r2SCAN run on CaF2-type cobalt disilicide, -2% uniaxial strain along [111] finished: basal-plane resistivity due to electron-phonon scattering at 300 K = 8.933 micro-ohm cm, c-axis electron-phonon resistivity at 300 K = 8.853 micro-ohm cm, electron-phonon interaction constant lambda = 0.391, electron MFP at 300 K = 11.11 nm [measured: unstrained CoSi2 (Fm-3m): resistivity 24 μΩ cm; unstrained CoSi2 (fluorite, Fm-3m): resistivity 15 μΩ cm (298 K, approximate)]
r2SCAN run on NiGaGe [P4/nmm] finished: basal-plane resistivity due to electron-phonon scattering at 300 K = 16.34 micro-ohm cm, c-axis electron-phonon resistivity at 300 K = 23.74 micro-ohm cm, electron-phonon interaction constant lambda = 0.433, electron MFP at 300 K = 6.856 nm
r2SCAN run on Li₅In₄ [#164] finished: basal-plane resistivity due to electron-phonon scattering at 300 K = 13.58 micro-ohm cm, c-axis electron-phonon resistivity at 300 K = 13.61 micro-ohm cm, electron-phonon interaction constant lambda = 0.259, electron MFP at 300 K = 18.59 nm
PBEsol run on Sc₃CoAl₃Sn₂ [#189], on the lattice of Sc3CoAl3Ge2 finished: basal-plane resistivity due to electron-phonon scattering at 300 K = 23.42 micro-ohm cm, c-axis electron-phonon resistivity at 300 K = 22.70 micro-ohm cm, electron-phonon interaction constant lambda = 0.172, electron MFP at 300 K = 11.17 nm
PBEsol run on LaGeAl [#187] (remark: doubtful) finished: basal-plane resistivity due to electron-phonon scattering at 300 K = 43.37 micro-ohm cm, c-axis electron-phonon resistivity at 300 K = 64.93 micro-ohm cm, electron-phonon interaction constant lambda = 0.227, electron MFP at 300 K = 15.63 nm [measured: LaGeAl (body-centred tetragonal, LaPtSi type, I41md): resistivity 68 μΩ cm (single crystal, 300 K)]
r2SCAN run on TaTiW₃ [#107] finished: basal-plane resistivity due to electron-phonon scattering at 300 K = 10.71 micro-ohm cm, c-axis electron-phonon resistivity at 300 K = 20.57 micro-ohm cm, electron-phonon interaction constant lambda = 0.521, electron MFP at 300 K = 6.321 nm
PBEsol run on ZrNi₄Ag [#216], +1.2% biaxial strain in the (001) plane finished: basal-plane resistivity due to electron-phonon scattering at 300 K = 13.97 micro-ohm cm, c-axis electron-phonon resistivity at 300 K = 13.39 micro-ohm cm, electron-phonon interaction constant lambda = 0.141, electron MFP at 300 K = 9.378 nm
PBEsol run on BaPtGa [#194], on the lattice of SrPtGa finished: basal-plane resistivity due to electron-phonon scattering at 300 K = 24.85 micro-ohm cm, c-axis electron-phonon resistivity at 300 K = 35.03 micro-ohm cm, electron-phonon interaction constant lambda = 0.560, electron MFP at 300 K = 5.436 nm
r2SCAN run on Sc₂O [#141] finished: basal-plane resistivity due to electron-phonon scattering at 300 K = 63.91 micro-ohm cm, c-axis electron-phonon resistivity at 300 K = 40.09 micro-ohm cm, electron-phonon interaction constant lambda = 0.277, electron MFP at 300 K = 5.154 nm
r2SCAN run on Ti₆InSn₂ [#189] finished: basal-plane resistivity due to electron-phonon scattering at 300 K = 188.4 micro-ohm cm, c-axis electron-phonon resistivity at 300 K = 30.91 micro-ohm cm, electron-phonon interaction constant lambda = 0.403, electron MFP at 300 K = 2.852 nm
r2SCAN run on body-centered cubic vanadium metal, +1.5% uniaxial strain along [111], other dimensions held (remark: doubtful) finished: basal-plane resistivity due to electron-phonon scattering at 300 K = 34.14 micro-ohm cm, c-axis electron-phonon resistivity at 300 K = 33.60 micro-ohm cm, electron-phonon interaction constant lambda = 2.155, electron MFP at 300 K = 1.229 nm [measured: unstrained V (Im-3m): resistivity 19.9 μΩ cm (295 K, ideal, residual resistivity subtracted), resistivity 19.6 μΩ cm (electrical conductivity), electron–phonon coupling constant 0.6 (empirical, from tunnelling or Tc measurements)]
PBEsol run on ordered ScTe₀.₅Se₀.₅ [#187], +3% uniaxial strain along [0001] finished: basal-plane resistivity due to electron-phonon scattering at 300 K = 50.11 micro-ohm cm, c-axis electron-phonon resistivity at 300 K = 41.32 micro-ohm cm, electron-phonon interaction constant lambda = 0.360, electron MFP at 300 K = 4.235 nm
r2SCAN run on ZrZn₂Si [#123], on the lattice of TiZn2Si finished: basal-plane resistivity due to electron-phonon scattering at 300 K = 5.429 micro-ohm cm, c-axis electron-phonon resistivity at 300 K = 9.001 micro-ohm cm, electron-phonon interaction constant lambda = 0.202, electron MFP at 300 K = 22.36 nm
PBEsol run on Pd₂Au [#139] finished: basal-plane resistivity due to electron-phonon scattering at 300 K = 7.067 micro-ohm cm, c-axis electron-phonon resistivity at 300 K = 7.673 micro-ohm cm, electron-phonon interaction constant lambda = 0.216, electron MFP at 300 K = 14.45 nm
r2SCAN run on HfZrN2 [R-3m] finished: basal-plane resistivity due to electron-phonon scattering at 300 K = 17.66 micro-ohm cm, c-axis electron-phonon resistivity at 300 K = 21.47 micro-ohm cm, electron-phonon interaction constant lambda = 0.884, electron MFP at 300 K = 4.254 nm
r2SCAN run on epsilon-tungsten hemicarbide finished: basal-plane resistivity due to electron-phonon scattering at 300 K = 47.73 micro-ohm cm, c-axis electron-phonon resistivity at 300 K = 45.35 micro-ohm cm, electron-phonon interaction constant lambda = 1.137, electron MFP at 300 K = 2.266 nm [measured: W2C (L'3 type, hexagonal, P63/mmc): resistivity 80 μΩ cm; W2C (α): resistivity 80 μΩ cm (298 K)]
PBEsol run on Ru₂Al₃ [#164] finished: basal-plane resistivity due to electron-phonon scattering at 300 K = 18.36 micro-ohm cm, c-axis electron-phonon resistivity at 300 K = 27.67 micro-ohm cm, electron-phonon interaction constant lambda = 0.237, electron MFP at 300 K = 9.404 nm
r2SCAN run on BaLaRu₂Ge₂ [#99] finished: basal-plane resistivity due to electron-phonon scattering at 300 K = 87.56 micro-ohm cm, c-axis electron-phonon resistivity at 300 K = 75.94 micro-ohm cm, electron-phonon interaction constant lambda = 0.347, electron MFP at 300 K = 3.476 nm
r2SCAN run on LaAuAgGe2 [I-4m2] finished: basal-plane resistivity due to electron-phonon scattering at 300 K = 22.04 micro-ohm cm, c-axis electron-phonon resistivity at 300 K = 20.55 micro-ohm cm, electron-phonon interaction constant lambda = 0.379, electron MFP at 300 K = 9.854 nm
PBEsol run on W₅Cu [#123] finished: basal-plane resistivity due to electron-phonon scattering at 300 K = 31.45 micro-ohm cm, c-axis electron-phonon resistivity at 300 K = 24.73 micro-ohm cm, electron-phonon interaction constant lambda = 0.599, electron MFP at 300 K = 5.623 nm
PBEsol run on Rh₂NiInB [#123] (remark: doubtful) finished: basal-plane resistivity due to electron-phonon scattering at 300 K = 20.30 micro-ohm cm, c-axis electron-phonon resistivity at 300 K = 38.20 micro-ohm cm, electron-phonon interaction constant lambda = 0.070, electron MFP at 300 K = 30.27 nm
PBEsol run on AgSb2 [P-3m1], on the lattice of CdSb2 finished: basal-plane resistivity due to electron-phonon scattering at 300 K = 23.04 micro-ohm cm, c-axis electron-phonon resistivity at 300 K = 30.13 micro-ohm cm, electron-phonon interaction constant lambda = 0.932, electron MFP at 300 K = 4.900 nm
r2SCAN run on PdAuSn4 [P4/mmm] finished: basal-plane resistivity due to electron-phonon scattering at 300 K = 16.79 micro-ohm cm, c-axis electron-phonon resistivity at 300 K = 16.24 micro-ohm cm, electron-phonon interaction constant lambda = 0.631, electron MFP at 300 K = 7.282 nm
r2SCAN run on TiPd₃ [#139] finished: basal-plane resistivity due to electron-phonon scattering at 300 K = 15.70 micro-ohm cm, c-axis electron-phonon resistivity at 300 K = 11.77 micro-ohm cm, electron-phonon interaction constant lambda = 0.183, electron MFP at 300 K = 12.35 nm
r2SCAN run on Ta₄Rh₃ [#191] finished: basal-plane resistivity due to electron-phonon scattering at 300 K = 44.91 micro-ohm cm, c-axis electron-phonon resistivity at 300 K = 29.67 micro-ohm cm, electron-phonon interaction constant lambda = 0.595, electron MFP at 300 K = 4.485 nm
r2SCAN run on Au₂AgIn [#119] finished: basal-plane resistivity due to electron-phonon scattering at 300 K = 8.728 micro-ohm cm, c-axis electron-phonon resistivity at 300 K = 11.11 micro-ohm cm, electron-phonon interaction constant lambda = 0.468, electron MFP at 300 K = 11.54 nm
r2SCAN run on Zr₂MoAg [#123] finished: basal-plane resistivity due to electron-phonon scattering at 300 K = 33.66 micro-ohm cm, c-axis electron-phonon resistivity at 300 K = 23.36 micro-ohm cm, electron-phonon interaction constant lambda = 0.647, electron MFP at 300 K = 4.255 nm
r2SCAN run on BaRh₂Cu [#166] finished: basal-plane resistivity due to electron-phonon scattering at 300 K = 40.09 micro-ohm cm, c-axis electron-phonon resistivity at 300 K = 554.9 micro-ohm cm, electron-phonon interaction constant lambda = 0.403, electron MFP at 300 K = 5.792 nm
r2SCAN run on Cu3GeS4 [I-42m] finished: basal-plane resistivity due to electron-phonon scattering at 300 K = 31.43 micro-ohm cm, c-axis electron-phonon resistivity at 300 K = 31.83 micro-ohm cm, electron-phonon interaction constant lambda = 0.299, electron MFP at 300 K = 7.567 nm
r2SCAN run on ordered Ta₀.₂₅Nb₀.₇₅ [#129] finished: basal-plane resistivity due to electron-phonon scattering at 300 K = 21.58 micro-ohm cm, c-axis electron-phonon resistivity at 300 K = 23.71 micro-ohm cm, electron-phonon interaction constant lambda = 1.385, electron MFP at 300 K = 2.269 nm
r2SCAN run on YRhCuSi2 [I-4m2], on the lattice of YAuCuSi2 finished: basal-plane resistivity due to electron-phonon scattering at 300 K = 38.63 micro-ohm cm, c-axis electron-phonon resistivity at 300 K = 20.54 micro-ohm cm, electron-phonon interaction constant lambda = 0.540, electron MFP at 300 K = 4.356 nm
r2SCAN run on BaCaAuGa [#160] finished: basal-plane resistivity due to electron-phonon scattering at 300 K = 49.56 micro-ohm cm, c-axis electron-phonon resistivity at 300 K = 102.6 micro-ohm cm, electron-phonon interaction constant lambda = 0.427, electron MFP at 300 K = 5.068 nm